With HSE06 hybrid DFT, we obtain for the silver cadmium gallium oxide AgCd₂GaO₄ (space group Aem2) a calculated bandgap energy of 0.60 eV.
Calculations on the (0001) surface of Mg4Zn3 (space group P63/m) (11.5 Å film) with optB88-vdW yield a calculated bandgap energy of 0.00 eV.
Calculations on the (110) surface of Pd2B (space group Pnnm) (6.9 Å film) with HSE06 hybrid DFT yield a calculated bandgap energy of 0.00 eV.
With HSE06+D3, we obtain for an isolated sheet of Sn₂TeSe₆ (space group C2/m) (1-layer slab) a calculated bandgap energy of 1.08 eV.
With HISS+SOC, we obtain for an isolated sheet of hafnium zirconium tantalum sulfide Hf₂ZrTaS₈ (space group C2/m) (1-layer slab) a calculated bandgap energy of 0.00 eV.
With HSEsol, we obtain for TlSbO₄ (space group Cmmm) a calculated bandgap energy of 1.09 eV.
With HSE06 hybrid DFT, we obtain for the (100) surface of MgCdSSe (space group Pmn21) (4.2 Å film) a calculated bandgap energy of 3.67 eV.
Calculations on YMoW₃Cu₃O₁₂ (space group R3̄) with HSE03 (remark: doubtful) yield a calculated bandgap energy of 0.67 eV.
With HSE12s+SOC, we obtain for a (112̄0) slab of lanthanum copper indium oxide LaCu₂InO₄ (space group P3̄m1) (t_film = 7.2 Å) a calculated bandgap energy of 2.08 eV.
With HSE06 hybrid DFT, we obtain for a slab cut parallel to the (0001) plane of intermetallic Mg₃La (~8 Å thick, outermost La replaced by Cd) a calculated bandgap energy of 0.00 eV.
Calculations on Ba₆Ru₂N₆O (space group R3̄) with HSE06 hybrid DFT (remark: doubtful) yield a calculated bandgap energy of 0.76 eV.
Calculations on the zinc tin oxide ZnSnO₃ (space group Pnma) with HSE06 hybrid DFT yield a calculated bandgap energy of 3.06 eV. As measured, ZnSnO3 (R-3) has an optical gap of 3.7 eV (at an unstated temperature, by optical absorption).
With HSE06 hybrid DFT, we obtain for intermetallic Ti₅Ta (space group P6̄2m) a calculated bandgap energy of 0.00 eV.
With HSE06 hybrid DFT, we obtain for intermetallic Pd₄Pt₅ (space group I4/mmm) a calculated bandgap energy of 0.00 eV.
Calculations on the (11-20) surface of CdAlSbS (space group R3m) (8.5 Å film) with HSE06 hybrid DFT yield a calculated bandgap energy of 2.10 eV.
Calculations on AuRhGeSe4 (space group Imma) with DFT (PBEsol) yield a calculated bandgap energy of 0.00 eV.